Computed values

HSE06 run on Au2AgGa (No. 139) finished: volume = 17.2 Å³/atom
vdW-DF2 run on CoPd2Al3 (P-3m1) finished: volume = 14.4 Å³/atom
PBEsol run on MgHg2Te3 (No. 44), under 2 GPa pressure (remark: without LO-TO splitting) finished: ω_max(Γ) = 267 cm-1
HSE06 run on Sc2TiAlO (No. 123) finished: DOS near E_F (about ±0.2 eV) = 0.505 states/eV per atom, G_VRH = 74.30 GPa, Young's modulus (Voigt–Reuss–Hill average) = 185.6 GPa, elastic stiffness c11 = 209.1 GPa, elastic stiffness c12 = 45.91 GPa, elastic stiffness c13 = 89.20 GPa
HSE06 run on β1-Cu3Al, uniaxially strained by +1.5% along [111] finished: computed energy gap = 0.00 eV
optB88-vdW run on Ga2AlSbAs2 (No. 21) (remark: doubtful: it includes the strain energy of another functional's geometry) finished: formation enthalpy = 0.02 eV atom⁻¹
PET-OMat-S (machine-learned potential) run on MgScAg4 (No. 216) finished: ν (Hill average) = 0.333, v_L (polycrystal) = 3.978 km/s, polycrystalline transverse sound velocity = 1.989 km/s, Debye temperature from elastic constants = 245.7 K
LDA run on cubic tin(IV) oxide (No. 205) finished: volume = 10.7 Å³/atom; vs measured: SnO2 (P42/mnm): volume = 11.92 Å³/atom (diffraction)